* Ag3I5 (C2): an independent-particle absorption spectrum (r²SCAN+rVV10, shifted to HSE06's gap) Δn(589 nm) 2.098, calculated absorption onset relative to the band gap 0.01 eV
* AgBa2O3 (Immm): r²SCAN formation energy from the elements -2.05 eV/atom
* cubic MgCd (Pm-3m): r²SCAN net spin moment 0.00 Bohr magnetons per atom
* orthorhombic Sr2BeTiO5 (Imma): r²SCAN cell volume per atom 11.8 Å³/atom
* 2H β-gallium selenide: vdW-DF-cx density 5.06 g/cm3, decomposition energy ΔEd (compound minus competing phases) -67 meV atom⁻¹ [experiment: density = 5.03 g/cm³ (hexagonal)]
* trigonal RbZnAlP2 (P3m1), temperature: 300: GGA-PBEsol κL in the highest-conductivity direction (BTE, PBEsol, 300 K) 6.23 W/m·K, directionally averaged isotopically pure lattice thermal conductivity κ_lat at room temperature from the Boltzmann transport equation with the PBEsol functional 4.88 W/m·K, 4ph share of the total scattering rate of heat-carrying phonons in a PBEsol phonon BTE calculation at room temperature 12 %, mean free path at which the normalised cumulative κph reaches 0.5 at room temperature in PBEsol BTE calculations 17.9 nm
* Nb2SeSI2 (Imm2): r²SCAN+rVV10 density 5.88 g/cm3, atomisation energy per atom 4.68 eV/atom
* monoclinic Sn4TeSe3 (Pm): r²SCAN, averaged at 300 K direction-averaged hole mass 0.38 m_0
* orthorhombic MoO3·H2O (Cmc21): r²SCAN+D4 density 3.65 g/cm3, decomposition energy ΔEd (compound minus competing phases) 10 meV atom⁻¹ [experiment: H2MoO4 (phase not stated): density = 3.112 g/cm³]
* Ti4Mo3Zn (P4/mmm): r²SCAN formation energy from the elements -0.10 eV/atom
* hexagonal BaAgBi (P63/mmc): r²SCAN with spin-orbit coupling Eg (r2SCAN+SOC) 0.00 eV, topologically nontrivial band gap (r2SCAN) 0.00 eV
* tetragonal CsCuF4 (P4/mbm), no spin: r²SCAN+rVV10 formation energy from the elements -2.23 eV/atom
* hexagonal Pd2Ge (P-62m): r²SCAN, from the optical spectrum ħω_p (Drude) 4.89 eV
* tetragonal HoCuAsH (P4/nmm): r²SCAN density 8.78 g/cm3, decomposition energy ΔEd (compound minus competing phases) 43 meV atom⁻¹, electronic density of states at the Fermi level N(EF) 0.02 per eV per atom
* orthorhombic NaPdH4 (Cmmm): r²SCAN+rVV10 density 3.72 g/cm3, decomposition energy ΔEd (compound minus competing phases) 184 meV atom⁻¹, atomisation energy per atom 2.55 eV/atom, electronic density of states at the Fermi level N(EF) 0.08 per eV per atom
* NaNbN2 (I-42d): HSE calculated Eg 3.44 eV
* Li5BCH2 (P-6m2): GGA-PBEsol ρel-ph (T = 300 K, lowest-resistivity direction) 14.31 μΩ-cm, electrical resistivity anisotropy ratio (max/min) 39.83, phonon-limited electrical resistivity at 77 K from the Ziman formula 1.78 μΩ-cm, phonon-limited TCR at room temperature 0.44 % per K, Drude relaxation time at room temperature 15.8 fs, DFT-PBEsol intraband plasma frequency 3.83 eV
* triclinic PbOsO3 (P-1): r²SCAN largest atomic magnetic moment 0.50 Bohr magnetons, Js 0.00 T, E(lowest non-FM order) − E(FM) -7 meV per magnetic atom
* tetragonal Al4Si7P5 (P-4m2): r²SCAN cell volume per atom 20.1 Å³/atom
* tetragonal Th2Au (I4/mcm): phonons alone in r²SCAN, at 300 K electron mean free path λ (300 K) 2.5 nm
* cubic Fr2SiF6 (Fm-3m): HSE calculated Eg^dir 8.51 eV, density 5.00 g/cm3, decomposition energy ΔEd (compound minus competing phases) -78 meV atom⁻¹
* CsAg3TiS4 (P-43m): r²SCAN+rVV10 (remark: without LO-TO splitting) highest phonon wavenumber at q = 0 (without LO–TO splitting) 432 cm^-1
* triclinic Hg2SiSBr3 (P-1): r²SCAN+rVV10 formation energy from the elements -0.56 eV/atom
* Cs2K2ZnSb2 (R-3m), element: Zn: r²SCAN+rVV10 principal component of the electric field gradient at the zinc nucleus -14.63 10²¹ V/m², ηQ(Zn) 0.00, quadrupole coupling constant of ⁶⁷Zn 43.16 MHz, frequency of the uppermost NQR line of zinc-67 12.95 MHz
* RbInTe2 (I4/mcm): derived from perturbation theory for the dielectric response (r²SCAN) largest principal refractive index 2.82, average In BEC 2.68 e
* orthorhombic BaSrPb (Pnma): HSE net spin moment 0.00 Bohr magnetons per atom
* tetragonal lutetium tantalate (I41/a): r²SCAN net spin moment 0.00 Bohr magnetons per atom
* Zr5FeSn2 (I4/mcm): r²SCAN+rVV10 cell volume per atom 21.2 Å³/atom
* cubic actinium trihydride (Fm-3m): r²SCAN density 7.77 g/cm3, decomposition energy ΔEd (compound minus competing phases) -47 meV atom⁻¹, atomisation energy per atom 3.31 eV/atom
* tetragonal TlAgTe (P4/nmm): r²SCAN static εr 28.5
* monoclinic PaRuSn (C2/m): r²SCAN calculated Eg 0.00 eV
* orthorhombic cadmium mercury thiocyanate (I222): r²SCAN calculated Eg^dir 2.74 eV [experiment: HgCd(SCN)4 (I-4): band gap = 3.27 eV]